Computed values

We ran hybrid DFT (HSE06) on CdSeTeZn in R3m (on the lattice of HgZnSeTe) and found that its calculated E_g^dir is 0.840 eV.

We ran DFT (PBEsol) on LaNbSe4 in C2/c and found that its electronic density of states near the Fermi level (within about 0.4 eV) is 0.166 states/eV per atom.

We ran DFT (PBEsol) on AlGaP₂ in P4̄m2 (-1% biaxial strain in the (001) plane) (remark: doubtful) and found that its half-trace of the in-plane stress tensor (compression negative) is -1.518 GPa.

We ran DFT (PBEsol) on C₂HfSi in R3m (on the lattice of TiSiC2) and found that its calculated energy gap is 1.07 eV.

When rock-salt MgS in Fm-3m is calculated with DFT-LDA, the isotropic shear modulus μ (Hill approximation) is 58.37 GPa, the VRH Young's modulus is 141.9 GPa, the C11 is 164.1 GPa, the C12 is 42.83 GPa and the C44 is 56.91 GPa.

When LaRh₂Si₂ in I4/mmm is calculated with PET-OMAD-S (machine-learned potential), the average volume per atom is 17.1 A^3/atom.

We ran DFT (PBEsol) on CdHg₃Se₄ in P4̄3m and found that its average volume per atom is 28.8 A^3/atom.

When MgS₂TeZn₂ in P3m1 is calculated with DFT (PBE), the m_e* is 0.15 m_0.

We ran RPBE on HfN₄TiZr₂ in P4/mmm and found that its formation energy from the elements is -1.73 eV atom⁻¹.

When W2N in I41/amd is calculated with DFT (PBEsol) (remark: without LO-TO splitting), the highest Γ-point phonon frequency is 653 cm-1.

When SrB6 in Pm-3m is calculated with PET-OMAD-S (machine-learned potential), the average volume per atom is 10.4 A^3/atom.

We ran vdW-DF-cx on delafossite CuGaO₂ in R3̄m (at 5 GPa) (remark: without LO-TO splitting) and found that its highest Γ-point phonon frequency is 718 cm-1. In the lab, CuGaO2 (rhombohedral delafossite, R-3m) at ambient pressure shows a highest zone-centre phonon of 729 cm⁻¹ (Raman spectroscopy).

We ran PET-OMAD-S (machine-learned potential) on AsPdS in P2₁3 (remark: without LO-TO splitting) and found that its highest Γ-point phonon frequency is 321 cm-1.

When AlN₂Sc in P4/mmm is calculated with LDA (VWN) (remark: doubtful: it includes the strain energy of another functional's geometry), the ScN–AlN mixing energy (Fm3̄m endmembers as reference) is 192.8 meV per atom.

We ran DFT (r2SCAN) on ScAuGe in P63mc and found that its lattice constant a is 4.324 Å, its unit cell dimension c is 6.912 Å, its ρ is 9.335 g/cm³ and its average nearest-neighbor distance is 2.676 Å. In experiments on ScAuGe (P63mc), a = 4.308, c = 6.846 Å (diffraction).

We ran DFT (PBEsol) on tetragonal PbTiO3 in P4mm (-3% biaxial strain in the (001) plane) and found that its calculated energy gap is 1.76 eV.

We ran PET-OMAD-S (machine-learned potential) on C₄Hf₃Ta in Pm3̄m and found that its isotropic shear modulus μ (Hill approximation) is 171.6 GPa, its VRH Young's modulus is 420.1 GPa, its highest Gamma-point phonon wavenumber of the calculated cell is 593.0 cm-1, its TaC–HfC mixing energy (Fm3̄m endmembers as reference) is -36.41 meV per atom, its Poisson's ratio from the Hill-averaged bulk and shear moduli is 0.224 and its longitudinal sound velocity v_l (polycrystalline) is 6.003 km/s.

We ran DFT (PBEsol) on Al₄TaW in P4/mmm and found that its average volume per atom is 15.6 A^3/atom.

We ran DFT (r2SCAN) on Ta2MoN3 in P-6m2 (remark: without LO-TO splitting) and found that its highest Γ-point phonon frequency is 605 cm-1.

When Mg₃O₄Zn in Pm3̄m (-3% biaxial strain in the (001) plane, other dimensions held) is calculated with PBEsol+D3(BJ), the m_e* is 0.29 m_0.

When HfTi₃ in Pm3̄m is calculated with LAK, the electronic density of states near the Fermi level (within about 0.4 eV) is 1.466 states/eV per atom and the ΔE_mix vs. Fm3̄m Hf and Fm3̄m Ti is 26.19 meV per atom.

When CaP₂Pd₂ in I4/mmm is calculated with MS2 (remark: doubtful: it includes the strain energy of another functional's geometry), the formation energy from the elements is -0.77 eV atom⁻¹.

When NbRuSi in F-43m is calculated with DFT (r2SCAN), the average volume per atom is 17.2 A^3/atom.

We ran revPBE on C₄HfTa₃ in P4/mmm and found that its electronic density of states near the Fermi level (within about 0.2 eV) is 0.307 states/eV per atom.

When Ru₂Ti in I4/mcm is calculated with DFT (PBEsol), the ρ is 9.547 g/cm³, the average nearest-neighbor distance is 2.516 Å, the lattice constant a is 5.778 Å, the unit cell dimension c is 5.210 Å and the mean Ru-site bond distance (CN = 5) is 2.539 Å.

When MoN₂Nb in P6₃/mmc is calculated with RPBE, the calculated energy gap is 0.00 eV.

When GeSiC2 in P-6m2 (-1% uniaxial strain along [1-100]) is calculated with r2SCAN+D3(BJ), the average volume per atom is 14.9 A^3/atom.

We ran DFT (PBE) on rock-salt TiC in Fm-3m (-1.5% uniaxial strain along [111]) and found that its in-plane ρλ product is 25.11 10⁻¹⁶ Ω m², its bulk resistivity × MFP, c direction is 20.60 10⁻¹⁶ Ω m², its strain energy is 2.935 meV per atom and its applied uniaxial stress (σ > 0 for tension) is -6.021 GPa.

When BeTe in F4̄3m (+1.2% biaxial strain in the (110) plane) is calculated with DFT (PBEsol), the strain energy is 2.343 meV per atom and the half-trace of the in-plane stress tensor (compression negative) is 1.581 GPa.

When TeY in P6̄m2 (on the lattice of ZrTe) is calculated with DFT (PBEsol), the electronic density of states near the Fermi level (within about 0.2 eV) is 1.201 states/eV per atom and the average v_F is 2.890 10⁵ m/s.

When CsCl-type MgPd in Pm-3m is calculated with DFT-LDA (remark: doubtful), the average v_F is 6.183 10⁵ m/s.

We ran AM05 on As₂GeMg in P3m1 and found that its electronic density of states near the Fermi level (within about 0.2 eV) is 0.229 states/eV per atom and its average v_F is 2.479 10⁵ m/s.